DFT results

DFT (PBEsol) gives vacancy-ordered double perovskite cesium platinum iodide a shear modulus (Hill average) of 6.00 GPa, a Young's modulus (Hill average) of 15.22 GPa, an elastic constant C11 of 16.26 GPa, an elastic constant C12 of 8.32 GPa, an elastic constant C44 of 7.91 GPa and a Poisson's ratio (Hill average) of 0.269. DFT (PBEsol) predicts that LaScBr4Cl2 [Pm] has a shear modulus (Hill average) of 8.60 GPa, a Young's modulus (Hill average) of 21.17 GPa, a highest zone-centre vibration of the computed cell of 251.8 cm⁻¹, a Poisson's ratio (Hill average) of 0.231, a longitudinal speed of sound in a polycrystal of 2.449 km/s and a transverse speed of sound in a polycrystal of 1.448 km/s. SevenNet-0 (machine-learned potential) predicts that Ti7Nb3Si6 [P-62m] has a shear modulus (Hill average) of 53.41 GPa, a Young's modulus (Hill average) of 142.9 GPa, an elastic constant C11 of 257.7 GPa, an elastic constant C12 of 126.9 GPa, an elastic constant C13 of 95.74 GPa and an elastic constant C33 of 190.9 GPa. PET-OMAD-S (machine-learned potential) gives orthorhombic AgCu2Sn [Pmn21, No. 31] a shear modulus (Hill average) of 32.49 GPa, a Young's modulus (Hill average) of 88.50 GPa, a Poisson's ratio (Hill average) of 0.362, a longitudinal speed of sound in a polycrystal of 3.955 km/s, a transverse speed of sound in a polycrystal of 1.839 km/s and an elastic Debye temperature of 248.5 K. PET-MAD-S 1.6+D3(BJ) (machine-learned potential) predicts that monoclinic Sb6SSe4Te4 [Cm, No. 8] has a shear modulus (Hill average) of 18.43 GPa, a Young's modulus (Hill average) of 45.92 GPa and a Poisson's ratio (Hill average) of 0.246. DFT (PBEsol) gives rhombohedral ordered In0.25Ga0.25Al0.5Sb [R3m, No. 160] a shear modulus (Hill average) of 26.46 GPa, a Young's modulus (Hill average) of 67.45 GPa, an elastic constant C11 of 89.32 GPa, an elastic constant C12 of 32.14 GPa, an elastic constant C13 of 27.24 GPa and an elastic constant C33 of 97.10 GPa. EAM (force field) gives rhombohedral Fe2Co3PtNi2 [R3m, No. 160] a shear modulus (Hill average) of 52.05 GPa, a Young's modulus (Hill average) of 141.0 GPa, an elastic constant C11 of 263.0 GPa, an elastic constant C12 of 125.1 GPa, an elastic constant C13 of 97.87 GPa and an elastic constant C33 of 285.6 GPa. DFT (PBEsol) predicts that monoclinic ordered Mg0.5Cd0.25Zn0.25O [C2/m, No. 12] has a shear modulus (Hill average) of 74.40 GPa, a Young's modulus (Hill average) of 193.0 GPa and a Poisson's ratio (Hill average) of 0.297. AM05 gives diamond cubic Si [Fd-3m] a shear modulus (Hill average) of 62.23 GPa, a Young's modulus (Hill average) of 152.6 GPa, an elastic constant C11 of 156.6 GPa, an elastic constant C12 of 61.06 GPa, an elastic constant C44 of 74.30 GPa and a Poisson's ratio (Hill average) of 0.226. As measured, it has a shear modulus of 66.2 GPa, a Young's modulus of 160 GPa (300 K, nominal value), a C11 of 165 GPa (293 K), a C12 of 63.9 GPa (diamond cubic, single crystal, 300 K, picosecond acoustics phonon imaging), a C44 of 79.6 GPa (cubic, single crystal, 298 K) and a Poisson's ratio of 0.22 (diamond, single crystal). MACE-MPA-0 (machine-learned potential) predicts that orthorhombic Y3Sc5N8 [Cmm2, No. 35] has a shear modulus (Hill average) of 144.5 GPa, a Young's modulus (Hill average) of 345.4 GPa and a Poisson's ratio (Hill average) of 0.195. DFT (PBEsol) gives Sc2MgS4 thiospinel a shear modulus (Hill average) of 24.67 GPa, a Young's modulus (Hill average) of 66.73 GPa, an elastic constant C11 of 94.81 GPa, an elastic constant C12 of 65.77 GPa and an elastic constant C44 of 35.18 GPa. MACE-MPA-0 (machine-learned potential) gives antiperovskite Ca3SnO [Pm-3m, No. 221] a shear modulus (Hill average) of 44.40 GPa, a Young's modulus (Hill average) of 107.2 GPa, an elastic constant C11 of 105.8 GPa, an elastic constant C12 of 38.42 GPa, an elastic constant C44 of 53.40 GPa and a Poisson's ratio (Hill average) of 0.207. PET-OMat-S (machine-learned potential) predicts that orthorhombic PdNiGe2 [Pmn21, No. 31] has a shear modulus (Hill average) of 43.22 GPa, a Young's modulus (Hill average) of 116.0 GPa, a Poisson's ratio (Hill average) of 0.341, a longitudinal speed of sound in a polycrystal of 4.605 km/s, a transverse speed of sound in a polycrystal of 2.260 km/s and an elastic Debye temperature of 304.8 K. DFT (PBE) predicts that monoclinic ordered Sb2Se1.5Te1.5 [C2/m, No. 12] (remark: doubtful) has a shear modulus (Hill average) of 11.65 GPa, a Young's modulus (Hill average) of 28.40 GPa, a Poisson's ratio (Hill average) of 0.219, a longitudinal speed of sound in a polycrystal of 2.374 km/s, a transverse speed of sound in a polycrystal of 1.424 km/s and an elastic Debye temperature of 147.8 K. MACE-MPA-0 (machine-learned potential) predicts that perovskite barium stannate has a shear modulus (Hill average) of 83.01 GPa, a Young's modulus (Hill average) of 206.1 GPa, an elastic constant C11 of 246.7 GPa, an elastic constant C12 of 76.04 GPa and an elastic constant C44 of 81.51 GPa. Experimentally, it has a shear modulus of 99.9 GPa (ceramic, 298 K, 95% dense) and a Young's modulus of 244 GPa (cubic, ceramic, 298 K, about 95% dense). PBE+D3(BJ) predicts that tetragonal ordered In0.5Al0.5Sb [I-42d, No. 122] has a shear modulus (Hill average) of 24.96 GPa, a Young's modulus (Hill average) of 63.81 GPa, an elastic constant C11 of 70.56 GPa, an elastic constant C12 of 36.64 GPa, an elastic constant C13 of 36.80 GPa and an elastic constant C33 of 70.44 GPa. SevenNet-l3i5 (machine-learned potential) gives Ti3Co2Si3 [Cmcm] a shear modulus (Hill average) of 68.59 GPa and a Young's modulus (Hill average) of 181.2 GPa. DFT (PBEsol) gives rhombohedral ordered In0.5GaAl0.5O3 [R3, No. 146] a shear modulus (Hill average) of 89.71 GPa, a Young's modulus (Hill average) of 234.9 GPa, an elastic constant C11 of 362.8 GPa, an elastic constant C12 of 167.2 GPa, an elastic constant C13 of 120.5 GPa and an elastic constant C33 of 315.8 GPa. PET-OMAD-S (machine-learned potential) predicts that orthorhombic Li3PS2Se2 [Fmm2, No. 42] has a shear modulus (Hill average) of 9.27 GPa and a Young's modulus (Hill average) of 25.30 GPa. SevenNet-0 (machine-learned potential) gives monoclinic Al5Cu4Ni [C2/m, No. 12] a shear modulus (Hill average) of 29.98 GPa, a Young's modulus (Hill average) of 82.42 GPa, a highest zone-centre vibration of the computed cell of 347.3 cm⁻¹, an energy of mixing from AlCu and AlNi in the C2/m structure of -13.45 meV/atom, a Poisson's ratio (Hill average) of 0.374 and a longitudinal speed of sound in a polycrystal of 5.252 km/s. MACE-MPA-0 (machine-learned potential) gives monoclinic MgCu2TiO4 [C2/m, No. 12] a shear modulus (Hill average) of 52.66 GPa and a Young's modulus (Hill average) of 139.4 GPa. PET-OMat-S+D3(BJ) (machine-learned potential) gives trigonal ordered GaTe0.5Se0.5 [P3m1, No. 156] a shear modulus (Hill average) of 17.68 GPa, a Young's modulus (Hill average) of 44.07 GPa, an elastic constant C11 of 77.78 GPa, an elastic constant C12 of 22.17 GPa, an elastic constant C13 of 11.43 GPa and an elastic constant C33 of 36.34 GPa. SevenNet-l3i5+D3(BJ) (machine-learned potential) gives rhombohedral ScInO3 [R3c, No. 161] a shear modulus (Hill average) of 65.72 GPa, a Young's modulus (Hill average) of 174.3 GPa, an elastic constant C11 of 275.1 GPa, an elastic constant C12 of 145.3 GPa, an elastic constant C13 of 116.8 GPa and an elastic constant C33 of 213.7 GPa. MACE-MPA-0 (machine-learned potential) gives monoclinic Sn3PbGe4Si4 [Cm, No. 8] a shear modulus (Hill average) of 23.23 GPa, a Young's modulus (Hill average) of 61.55 GPa, a highest zone-centre vibration of the computed cell of 356.3 cm⁻¹, an energy of mixing from SnGeSi and PbGeSi in the Cm structure of 4.055 meV/atom, a Poisson's ratio (Hill average) of 0.325 and a longitudinal speed of sound in a polycrystal of 4.197 km/s.